First-principles data

With PBE, we obtain for SbAl5P3As3 (No. 8) a mean distance from the Sb site to its 4 nearest neighbours of 2.734 Å. Calculations on Ta3Cr3Ga5 intermetallic (No. 194) with PBE yield a net moment of 0.45 μB per atom. With PBEsol, we obtain for the lead iron tantalum oxide Pb2FeTaO6 (No. 123) (biaxially strained by +0.8% in the (001) plane) (remark: not the ground state) a density of states within about 0.2 eV of the Fermi level of 0.314 states/eV per atom, a spin polarisation near the Fermi level of -49.70 %, a largest spin moment on one atom of 2.941 μB, an energy relative to the unstrained cell of 1.542 meV/atom and a mean in-plane stress, positive in tension of 2.452 GPa. Experiment gives unstrained Pb2FeTaO6 (alloy, R3m) an ordered moment of 3.08 μB (for Fe, 10 K, neutron powder diffraction). With HSE06, we obtain for the indium gallium nitride In3GaN4 (No. 8) (Cm site ordering, fraction of unlike pairs = 46%) a calculated band gap of 1.09 eV. Calculations on NiFe intermetallic (No. 123) (sheared by +2.25% between the [001] and [110] axes) with PBE yield a calculated band gap of 0.00 eV. Calculations on Sn2GeSiO8 (No. 35) (biaxially strained by +3% in the (010) plane) with PBE yield a volume of 11.2 Å³ per atom. With PBEsol, we obtain for ZnMgNF (No. 156) a lowest optical phonon at the zone centre (negative if imaginary) of 61.22 cm⁻¹. Calculations on MoW2GeSi5 (No. 8) with SevenNet-l3i5 (machine-learned potential) yield a volume of 14.0 Å³ per atom.